First-principles data

Compound & Space group & Case & Theory & Remark & Result & measured \\
\hline
Sc$_2$MnRh$_3$ & P$\bar{3}$m1 & - & PBEsol & - & elastic stiffness c13 111.4 GPa; elastic stiffness c33 274.1 GPa; elastic stiffness c44 66.12 GPa; highest spin moment of any atom 3.802 μ_B; Hill-averaged Poisson ratio 0.313; polycrystalline longitudinal sound velocity 5.603 km/s & - \\
MgSnO$_2$ & Aem2 & neutral oxygen interstitial, vs. pure elements, 32 atoms/cell & HSE06+D3(BJ) & doubtful: it includes the strain energy of another functional's geometry & ΔE$_f$ -0.6 eV & - \\
ordered Cd$_{0.625}$Hg$_{0.25}$Zn$_{0.125}$S & Cm & neutral cadmium monovacancy (site 3 of 5), calculated in a cell of 48 atoms & r2SCAN+D3(BJ) & doubtful: the moment doesn't fit the electron count, so bands are partly filled on this k-mesh & theoretical maximum bandgap in the neighbourhood of the Fermi energy 1.188 eV; theoretical energy gap between occupied and unoccupied states 0.000 eV & - \\
AuCu6Sn5 & Pm & neutral Sn-on-Cu antisite (next to 1 Au, 2 Cu and 5 Sn), 24-atom cell & r2SCAN & - & mean outward NN displacement Δr around the defect 0.192 Å; greatest distance moved by any host atom 0.467 Å & - \\
Hf$_2$SnSe$_5$Te & Cm & isolated sheet, N = 2 layers & r2SCAN+D3(BJ) & doubtful & VBM depth below vacuum 5.7 eV & - \\
Sr$_2$MnO$_3$Cl & P4/nmm & - & r2SCAN & - & length of lattice vector a 3.873 Å; unit cell dimension c 14.65 Å; calculated density 4.740 g/cm^3; avg. NN distance r$_{NN}$ 2.260 Å; shortest interatomic distance 1.957 Å & a = 3.842, c = 14.737 Å (diffraction) \\
edgarite (Nb$_3$FeS$_6$) & P6$_3$22 & zinc replacing iron, 1 in every 4 substituted & r2SCAN & doubtful: the run may have ended in a false, metastable or unconverged electronic or spin state & ΔE$_{sub}$ -0.6 eV & - \\
LaZrPd$_6$ & P4/mmm & neutral palladium-on-zirconium antisite, calculated in a cell of 32 atoms & HSE06 & - & density of states within about 0.4 eV of the Fermi energy 0.277 states/eV per atom & - \\
PbS2 & Pnnm & (001) surface, 10.9 Å film & PBEsol & - & electron affinity 3.9 eV & - \\
Mg$_3$MnN$_3$ & P3 & neutral manganese-on-magnesium antisite, calculated in a cell of 42 atoms & PBEsol & - & mean outward NN displacement Δr around the defect -0.101 Å; greatest distance moved by any host atom 0.148 Å & - \\
Ta$_2$Ru$_3$Si$_2$ & R3m & neutral silicon monovacancy (11-fold site), calculated in a cell of 28 atoms & r2SCAN & - & mean outward NN displacement Δr around the defect 0.005 Å; greatest distance moved by any host atom 0.108 Å & - \\
MnFe2Co2Ni7 & P-4m2 & neutral Co-on-Fe antisite, 48-atom cell, from the pure elements & r2SCAN & - & ΔE$_f$ 0.4 eV & - \\
MgTaRuCo & F$\bar{4}$3m & neutral tantalum monovacancy, vs. pure elements, 32 atoms/cell & rVV10 & doubtful: it includes the strain energy of another functional's geometry & ΔE$_f$ 3.9 eV & - \\
A15 Nb3Al & Pm-3n & Lu substituting for Nb, 16.7% Lu & LDA & - & density of states within about 0.4 eV of the Fermi energy 1.173 states/eV per atom & - \\
ordered In$_{0.6}$Al$_{0.3}$Ga$_{0.1}$P$_{0.2}$As$_{0.8}$ & C2 & - & PBEsol & - & directionally averaged hole effective mass (harmonic mean) 0.083 mₑ; ΔE$_{mix}$ vs. Imm2 In$_3$Al$_2$PAs$_4$ and Imm2 In$_3$Ga$_2$PAs$_4$ -1.120 meV atom⁻¹ & - \\
Zr4ZnInC2 & P-6m2 & (11-20) surface, 8.3 Å film & PBEsol & - & theoretical energy gap 0.0 eV & - \\
LaNiBi & F$\bar{4}$3m & (1 1 0) facet, 11.7 Å slab & PBEsol & - & electron affinity 3.4 eV & - \\
YScIn2N4 & I4/mmm & neutral Y vacancy, 32-atom cell & r2SCAN & - & mean outward NN displacement Δr around the defect 0.095 Å; greatest distance moved by any host atom 0.124 Å & - \\
Hf6In2N & P-3m1 & - & HISS & - & density of states within about 0.2 eV of the Fermi energy 0.599 states/eV per atom & - \\
NaCrSe$_2$ & R3m & sulfur replacing selenium (site 2 of 2), 1 in every 14 substituted & optB88-vdW & doubtful: it includes the strain energy of another functional's geometry & ΔE$_{sub}$ -0.5 eV & - \\
Sr3MgIn & Cmcm & (010) surface, 11.0 Å film & r2SCAN & - & density of states within about 0.2 eV of the Fermi energy 0.710 states/eV per atom & - \\
InAl$_2$P$_2$Sb & Imm2 & (0 1 0) facet, 12.4 Å slab & PBEsol & - & surface formation energy 0.7 J m-2 & - \\
Nb3WCN3 & P3m1 & (11-20) surface, 7.3 Å film & BEEF-vdW & - & density of states within about 0.2 eV of the Fermi energy 0.561 states/eV per atom & - \\
La$_2$PdAl$_6$ & P$\bar{3}$m1 & - & PET-OMAD-S (machine-learned potential) & - & elastic stiffness c44 46.96 GPa; Hill-averaged Poisson ratio 0.264; polycrystalline longitudinal sound velocity 5.188 km/s; transverse sound velocity v$_t$ of the polycrystalline aggregate 2.936 km/s; θ$_D$^el 359.0 K & - \\
ordered Sc$_{1.5}$Al$_{1.5}$NO$_3$ & C2/m & manganese replacing scandium (4-fold site), 1 in every 6 substituted & TASK & - & total spin magnetic moment of the cell 4 μ_B; highest spin moment of any atom 3.983 μ_B & - \\
MgGa$_3$ & I4/mmm & lithium replacing gallium (site 1 of 2), 16.7% Li substitution & PBEsol & - & density of states within about 0.4 eV of the Fermi energy 0.356 states/eV per atom & - \\
Ni4CuAl3 & P4/mmm & (110) surface, 10.2 Å film & HSE06 & - & theoretical energy gap 0.0 eV & - \\
YbGa & Pm$\bar{3}$m & (1 1 0) facet, 12.4 Å slab & PBEsol & - & E$_{vac}$ − E$_F$ 3.4 eV & - \\
KMo6S8 & R-3 & - & PBEsol & - & density of states within about 0.4 eV of the Fermi energy 0.567 states/eV per atom & - \\
high-temperature tetragonal NbPO$_5$ & - & - & DSH & - & theoretical maximum bandgap in the neighbourhood of the Fermi energy 6.208 eV; theoretical energy gap between occupied and unoccupied states 6.208 eV & - \\
CrAlF$_6$ & R$\bar{3}$ & - & r2SCAN & - & highest spin moment of any atom 2.554 μ_B & - \\
Ca5NbN4F2 & Amm2 & neutral Ca vacancy (4-fold site), 36-atom cell, from the pure elements & HSE06 & doubtful: it includes the strain energy of another functional's geometry & ΔE$_f$ 0.4 eV & - \\